First-principles data

In experiments on Pd2MnSb (Fm-3m), the volume is 16.48 Å³/atom (diffraction). DFT-r2SCAN gives Heusler Pd2MnSb [Fm-3m] a V/N of 16.7 Å^3/atom.

DFT-r2SCAN gives the (011) facet of ZrSF2 [No. 51] a specific surface energy of 0.50 J m-2.

DFT-r2SCAN predicts that K2LaSb3O10 [Pnn2] has a calculated bandgap energy of 1.67 eV.

DFT-HSE06 gives Na2Li4Mg10O13 [R-3m] a calculated bandgap energy of 0.00 eV.

DFT-r2SCAN predicts that the (310) facet of Sr3AsI3 [No. 214] has a specific surface energy of 0.29 J m-2.

DFT-r2SCAN gives MgSi2O5 [Pbam] a shear modulus μ of 72 GPa and an elastic modulus of 180 GPa.

DFT-r2SCAN predicts that La2Si [No. 189] has a magnetic moment per atom of 0.00 μB per atom.

r²SCAN+rVV10 predicts that TlIO7Se [No. 2] has an incompressibility of 20 GPa.